Computed values

DFT (PBE) predicts that Mg3Mn20B6 (space group Fm-3m) has a formation enthalpy of -0.12 eV per atom.
r2SCAN+rVV10 gives TiFeTe4 (space group P2/m) (remark: doubtful: it includes the strain energy of another functional's geometry) a formation enthalpy of -0.39 eV per atom.
DFT (PBEsol) predicts that ordered Sc0.25Al0.75N (space group Cm) (remark: doubtful: it includes the strain energy of another functional's geometry) has a formation enthalpy of -1.50 eV per atom.
PBE+D3 gives GeS2 (space group P42/nmc) a formation enthalpy of -0.38 eV per atom. In experiments on GeS2 (P21/c), the formation enthalpy is -125 kJ/mol (at 298 K, by fluorine bomb calorimetry).